Calculated properties

* C15 YIr2 in Fd-3m: PET-OMat-S (machine-learned potential) volume 18.1 Å³ per atom [experimental value: volume = 17.75 Å³/atom (diffraction)]
* zinc-blende GaAs in F-43m, at 2 GPa: PET-OMAD-S (machine-learned potential) volume 22.1 Å³ per atom [experimental value: GaAs (F-43m) at ambient pressure: volume = 22.59 Å³/atom (diffraction)]